HSE06+D3(BJ) predicts that C₁₀H₈N₂S [P-1] has a calculated bandgap of 4.1 eV.
rev-vdW-DF2 predicts that Zr₄N₄BrClI₂ [Aem2] has a calculated bandgap of 1.6 eV.
DFT (LDA) predicts that C5H4P2O3Se2 [P-1] (at 2 GPa) has a calculated bandgap of 1.3 eV.
SCAN0 gives C4H10 [P21/c] a calculated bandgap of 9.5 eV.
DFT-r2SCAN predicts that the cesium indium sulfide CsInS₂ [R-3m] (at the lattice parameters of CsScS₂) has a calculated bandgap of 2.5 eV.
DFT-HSE06 predicts that Ba₃NiN₂O [P4/mmm] has a calculated bandgap of 1.5 eV.
HSE12s predicts that intermetallic WPt₄Ir₃ [I4/mmm] has a calculated bandgap of 0.0 eV.
SOGGA predicts that C₆H₃Cl₂NO₂ [P2₁/m] (at 4 gigapascals) has a calculated bandgap of 1.8 eV.
DFT-HSE06 predicts that Au2NiSn [R3m] has a calculated bandgap of 0.0 eV.
DFT-PBEsol gives Ba2HfZrF12 [C222] a calculated bandgap of 6.7 eV.
DFT-HSE06 gives AgLiCdSiSe₄ [I-4] a calculated bandgap of 2.1 eV.
PBE0 predicts that CdFeC₂O₆ [R-3] (AFM stacking of FM (10-10) layers) has a calculated bandgap of 4.2 eV.
DFT-r2SCAN gives intermetallic CaSn₂ [R-3m] a calculated bandgap of 0.0 eV.
LDA+U predicts that the yttrium scandium copper oxide YScCu₂O₄ [P-3m1] has a calculated bandgap of 2.8 eV.
GW (G0W0@PBE) predicts that HfSiO₄ [P-4m2] has a calculated bandgap of 4.1 eV. Experimentally, HfSiO4 (amorphous) has a band gap of 6.0 eV.
DFT-r2SCAN gives intermetallic Fe₈Pt [I4/mmm] (ferromagnetic order) a calculated bandgap of 0.0 eV.
EV93 gives wurtzite CdSe [P63mc] (+2.25% shear strain between [0001] and [11-20]) a calculated bandgap of 1.3 eV. Measurements on unstrained CdSe (α, P63mc) find a band gap of 1.74 eV (298 K).
HISS predicts that intermetallic AuSnBi [R-3m] has a calculated bandgap of 0.0 eV.
DFT-HSE06 gives the bismuth oxide Bi₂O₃ [P-42₁c] (uniaxially strained by +1% along [110]) a calculated bandgap of 2.8 eV. In experiments on unstrained Bi2O3 (β, P-421c), the band gap is 2.58 eV (indirect).
DFT-HSE06 gives Cs₂KSnOF₅ [I4mm] a calculated bandgap of 4.7 eV.
revTPSS gives W₂SeTe₃ [Pm] a calculated bandgap of 0.0 eV.
DFT-HSE06 predicts that rock-salt TaC (-3.6% isotropic strain within the (111) plane) has a calculated bandgap of 0.0 eV.
revTPSS predicts that MnP-type PdSi [Pnma] (at 3 GPa) has a calculated bandgap of 0.0 eV. Measurements on PdSi (B31, Pnma) at ambient pressure find a band gap of 0 eV (a metal, no gap).
HSE12 gives C₅N₄ [R3c] (+3% biaxial strain parallel to (11-20), zero out-of-plane strain) a calculated bandgap of 8.2 eV.
DFT-HSE06 predicts that In₄NAs₃ [P3m1] (uniaxially strained by +3% along [0001]) has a calculated bandgap of 0.0 eV.
DD-RSH-CAM predicts that orthorhombic ZnSiN2 [Pna21] (+1.8% shear strain between [100] and [010]) has a calculated bandgap of 5.5 eV.
DFT (LDA) predicts that the calcium telluride CaTe [Pm-3m] (at 1 gigapascals) has a calculated bandgap of 0.0 eV. When CaTe (Fm-3m) at ambient pressure is measured, the optical gap is 4.1 eV.
DFT-r2SCAN predicts that the cesium lanthanum cadmium selenide CsLaCdSe₃ [Cmcm] has a calculated bandgap of 2.6 eV.
DFT-HSE06 gives the strontium manganese chloride SrMnCl₄ [P2/m] (at the lattice parameters of CaMnCl₄) a calculated bandgap of 4.7 eV.
BLYP predicts that the yttrium nickel aluminum germanide Y₃NiAl₃Ge₂ [P-62m] has a calculated bandgap of 0.0 eV.
HSE12 gives Sr2RuS4 [I4/mmm] a calculated bandgap of 0.0 eV.
DFT-HSE06 predicts that SnGa4S7 [Pc] (+2% biaxial strain in the (001) plane) has a calculated bandgap of 3.0 eV. Experiment gives unstrained SnGa4S7 (monoclinic, Pc) a band gap of 3.1 eV.